Computed values

hexagonal ScCuPb (space group P6₃mc) by r²SCAN -> volume 20.1 Å³/atom
hexagonal FeIrAs (space group P6̄2m), on the lattice of FeCoAs by PBEsol -> mean distance to the closest neighbouring atom 2.275 Å, average Ir-site bond length (12 nearest neighbors) 2.559 Å
orthorhombic Pd₆CuAl₂ (space group Fmmm) by MACE-MPA-0 (machine-learned potential) -> ΔHf -0.60 eV atom⁻¹
hexagonal CaNiSi₂ (space group P6₃/mmc) by PBEsol -> density of states N(E) averaged over approximately EF ± 0.2 eV 0.322 states/eV per atom, G_Hill 56.29 GPa, Young's modulus (Voigt–Reuss–Hill average) 139.6 GPa, energy difference ΔE with respect to the Cmcm phase 19.48 meV atom⁻¹, polycrystalline Poisson's ratio ν (Hill average) 0.240, longitudinal wave velocity of the polycrystalline aggregate 6.560 km/s
hexagonal SrMg₅ (space group P6/mmm) by BLYP -> B0 28 GPa
triclinic SnTeS₄ (space group P1̄), -0.5% biaxial strain in the (100) plane by r2SCAN+D3(BJ) -> average electron effective mass 0.64 mₑ
A15 Cr₃Ge by LDA -> density of states N(E) averaged over approximately EF ± 0.2 eV 0.759 states/eV per atom
h-BN, +1.5% uniaxial strain along [1-100] by r2SCAN+rVV10 -> volume 9.0 Å³/atom; vs measured: unstrained BN (P63/mmc): volume 9.04 Å³/atom (diffraction)